First-principles data

Calculations on AuZn2AlTe4 (I-42m) with rev-vdW-DF2 (remark: without LO-TO splitting) yield a highest Γ-point phonon frequency of 295 cm^-1.

Calculations on B2 PdCu (Pm-3m) with OFR2 yield an atomic volume of 13.0 Å³/atom. Measurements on PdCu (Pm-3m) find a volume of 13.34 Å³/atom (diffraction).

Calculations on BeHg4Se5 (I-4) with DFT-HSE06 yield a ΔEf of -0.42 eV atom⁻¹.

Calculations on Nb₂GaP (R3̄m, no. 166) with BLYP yield a computed energy band gap of 0.00 eV.

With Hartree-Fock, we obtain for ordered Rb₀.₅K₂.₅P (P3m1, no. 156) (under biaxial strain of -1.5% in the (0001) plane) a lowest zone-centre optic mode frequency (negative when imaginary) of 52.10 cm^-1.

With WC, we obtain for D03 Fe₃Ge (under biaxial strain of +1% in the (110) plane) a N(E) within ~0.2 eV of EF of 0.874 states/eV per atom, an average Fermi velocity of 2.953 10⁵ m/s, a near-EF spin polarization of -19.00 % and a largest on-site spin moment of 2.561 Bohr magnetons. As measured, unstrained Fe3Ge (Pm-3m) has an ordered moment of 2.2 μB (for Fe, by magnetisation measurements).

With DFT-PBEsol, we obtain for Zr₃AgAl₃Si₂ (P6̄2m, no. 189) a ΔEf of -0.57 eV atom⁻¹.

With DFT-HSE06, we obtain for Cu₂Al (Cmc2₁, no. 36) (remark: without LO-TO splitting) a highest Γ-point phonon frequency of 316 cm^-1.

With DFT-HSE06, we obtain for LiCaIrH₆ (F4̄3m, no. 216) an electron effective mass m* of 0.50 m₀.

With DFT-r2SCAN, we obtain for Mn3FeAu2C2 (Pm) a crystal density of 11.02 g/cm³, a mean nearest-neighbour (NN) spacing of 2.160 Å, an a of 5.053 Å, a b lattice parameter of 2.931 Å, a c of 6.717 Å and a lattice parameter β (conventional cell) of 104.7 deg.

With DFT-r2SCAN, we obtain for Mg₂ScTaO₆ (R3, no. 146) (biaxially strained by +1.5% in the (0001) plane, cell otherwise fixed) a static dielectric constant ε0 of 19.8.

Calculations on Zn₆S₃Se₂Te (P3m1, no. 156) (under biaxial strain of +0.75% in the (0001) plane) with SevenNet-l3i5+D3(BJ) (machine-learned potential) (remark: without LO-TO splitting) yield a highest Γ-point phonon frequency of 313 cm^-1.

With DFT-HSE06, we obtain for Bi4Se3O4 (Amm2) (-3.6% biaxial strain in the (010) plane, other dimensions held) (remark: without LO-TO splitting) a highest Γ-point phonon frequency of 450 cm^-1.

Calculations on Nb₃Ge₂Sn (P3m1, no. 156) with DFT-PBEsol (remark: without LO-TO splitting) yield a highest Γ-point phonon frequency of 254 cm^-1.

Calculations on RbScSbH (P3m1, no. 156) with DFT-PBEsol yield a static dielectric constant ε0 of 10.2.

Calculations on CuAu-ordered GaAlAs2 (P-4m2) (-2.25% biaxial strain in the (100) plane) with DFT-HSE06 yield a computed lowest direct band-gap energy E_dir of 1.718 eV.

With DFT-r2SCAN, we obtain for ordered Mg₀.₅Cd₀.₅S₀.₅Se₀.₅ (P3m1, no. 156) (under 4 GPa pressure) a lowest zone-centre optic mode frequency (negative when imaginary) of 48.47 cm^-1, an average lattice thermal conductivity at 300 K of 6.564 W/(m K), a basal-plane (⊥ c) lattice thermal conductivity at T = 300 K of 7.414 W/(m K), a lattice thermal conductivity κL along c at 300 K of 4.863 W/(m K) and a Tr(κL)/3 at 300 K with zero isotopic mass variance of 6.717 W/(m K).

With HISS, we obtain for Zn₂HgSTe₂ (Imm2, no. 44) (cell parameters taken from Cd₂HgSTe₂) a computed energy band gap of 1.09 eV.

Calculations on BaSeI (Immm, no. 71) (cell parameters taken from BaTeI) with DFT-PBEsol yield a static dielectric constant ε0 of 8.3.

Calculations on Ga₃Al₂N₂As₃ (R3m, no. 160) with HSE12s yield a N(E) within ~0.2 eV of EF of 0.062 states/eV per atom.

With DFT-r2SCAN, we obtain for ordered LaIn₀.₇₅Ga₀.₂₅ (R3̄m, no. 166) a ΔEf of -0.63 eV atom⁻¹.

Calculations on ordered In₀.₆Ga₀.₄P₀.₄Sb₀.₆ (R3m, no. 160) with MACE-MPA-0+D3(BJ) (machine-learned potential) yield a ΔEf of -0.03 eV atom⁻¹.

Calculations on VCr₂ (I4/mmm, no. 139) with DFT (LDA) yield a ΔEf of -0.09 eV atom⁻¹.

Calculations on Ba₂RuInO₆ (Fm3̄m, no. 225) (under biaxial strain of +1% in the (111) plane) with SevenNet-0 (machine-learned potential) (remark: not the ground state) yield a strain energy Es of 2.058 meV atom⁻¹ and a mean in-plane normal stress in the tension-positive convention of 2.267 GPa.

With PET-MAD-S 1.6 (machine-learned potential), we obtain for FrAu3S2 (P-3m1) a bulk modulus of 11 GPa.

With DFT-PBEsol, we obtain for PtNi5 (Cmmm) a N(E) within ~0.2 eV of EF of 1.601 states/eV per atom, a near-EF spin polarization of -73.58 % and a largest on-site spin moment of 0.691 Bohr magnetons.

With DFT-PBEsol, we obtain for Hf₂PtH₂ (I4/mmm, no. 139) a lowest zone-centre optic mode frequency (negative when imaginary) of 102.9 cm^-1.

With N12, we obtain for Sr₃Ca₃Pt₃Ag₂Au (C2, no. 5) (under biaxial strain of +2.4% in the (100) plane) a N(E) within ~0.4 eV of EF of 0.429 states/eV per atom, a strain energy Es of 8.182 meV atom⁻¹ and a mean in-plane normal stress in the tension-positive convention of 2.093 GPa.

With DFT-r2SCAN, we obtain for HfNi₃ (Pm3̄m, no. 221) (cell parameters taken from HfIr₃) (remark: without LO-TO splitting) a highest Γ-point phonon frequency of 144 cm^-1.

With MACE-MPA-0 (machine-learned potential), we obtain for La₂NiCu (Amm2, no. 38) a G_Hill of 13.65 GPa, an E_VRH of 37.18 GPa, a VRH Poisson's ratio of 0.362, a longitudinal sound velocity vl (polycrystalline) of 3.027 km/s, a transverse wave speed cT in a polycrystalline solid of 1.407 km/s and an elastic Debye temperature θD of 163.3 K.

Calculations on TiNbZn₂ (P4/mmm, no. 123) with PET-OMAD-S (machine-learned potential) yield a lowest zone-centre optic mode frequency (negative when imaginary) of 150.3 cm^-1.

With MACE-MPA-0 (machine-learned potential), we obtain for Mg₂Cu₃S₄Te (R3m, no. 160) a C44 of 6.23 GPa, a VRH Poisson's ratio of 0.393, a longitudinal sound velocity vl (polycrystalline) of 4.145 km/s, a transverse wave speed cT in a polycrystalline solid of 1.740 km/s and an elastic Debye temperature θD of 209.8 K.